First-principles data

Crystal  Symmetry  System  Theory  Remark  Result  experimental value
cubic AlSb  -  -  DFT-LDA  without LO-TO splitting  highest-frequency Γ mode without LO–TO splitting 316 1/cm  highest zone-centre phonon = 319 cm⁻¹ (infrared reststrahlen reflectivity)
cubic double perovskite Ba2MgWO6  -  at 5 GPa  HSE06@PBE  -  computed electronic band gap 4.74 eV  -
L10 AuCu  P4/mmm  -  PET-MAD-S 1.6 (machine-learned potential)  -  V/N 14.6 Å³ per atom  volume = 14.39 Å³/atom (diffraction)
chalcopyrite CuGaSe2  I-42d  -  DFT (PBEsol)  without LO-TO splitting  highest-frequency Γ mode without LO–TO splitting 243 1/cm  highest zone-centre phonon = 273 cm⁻¹ (chalcopyrite, single crystal, E mode, Raman)
wurtzite BP  P63mc  -  DFT (PBEsol)  -  hole effective mass (harmonic mean over directions) 0.363 m0; polycrystalline shear modulus in the Voigt-Reuss-Hill approximation 163.7 GPa; Young's modulus (Voigt–Reuss–Hill average) 371.7 GPa; elastic stiffness c11 412.6 GPa; elastic stiffness c12 63.28 GPa  BP (F-43m): shear modulus = 136 GPa, Young's modulus = 324 GPa
Sc2AlN3  P-3m1  +1% biaxial strain in the (10-10) plane  DFT (PBEsol)  -  ΔE vs. the undeformed cell 2.944 meV atom⁻¹; ⟨σ∥⟩ (tension positive) 4.749 GPa  -
Al3As2Sb  I-4m2  -  DFT (PBEsol)  -  incompressibility 65 GPa  -
RbKF2  P4/mmm  -  DFT (PBE)  -  polycrystalline shear modulus in the Voigt-Reuss-Hill approximation 14.71 GPa; Young's modulus (Voigt–Reuss–Hill average) 37.33 GPa; highest Gamma-point phonon wavenumber of the calculated cell 196.9 1/cm; excess enthalpy over a mechanical mixture of Fm-3m KF and Fm-3m RbF 11.94 meV atom⁻¹; νH 0.269; vL (polycrystal) 3.890 km/s  -
Ir2CS  P6_3/mmc  -  LDA (VWN)  -  DOS within ~0.2 eV of EF 0.528 states/eV per atom  -
AuInSb  P4/nmm  -  DFT-LDA  doubtful: it includes the strain energy of another functional's geometry  formation energy -0.04 eV/atom  -
antifluorite Li2Te  -  -  DFT (PBE)  -  V/N 23.2 Å³ per atom  volume = 22.93 Å³/atom (diffraction)
Ti3AlB  Pm-3m  -  DFT (PBEsol)  -  crystal density 3.976 g/cm³; mean nearest-neighbour (NN) spacing 2.291 Å; unit cell dimension a 4.231 Å; average of the 6 shortest interatomic distances from the B site 2.116 Å  -